DFT results

β-HgS, +3% biaxial strain in the (001) plane / r²SCAN (remark: without LO-TO splitting) / highest Γ-point phonon frequency 161 cm-1 [expt.: HgS (F-43m): highest zone-centre phonon = 177 cm⁻¹ (film, optical spectra)]
orthorhombic CoPdAgIn (space group Pmmm, #47), +4.5% shear strain between [001] and [010] / CHGNet 0.3.0 (machine-learned potential) (remark: doubtful: it relaxed to a cell whose proportions differ from the given one's by over 8%; without LO-TO splitting) / highest Γ-point phonon frequency 202 cm-1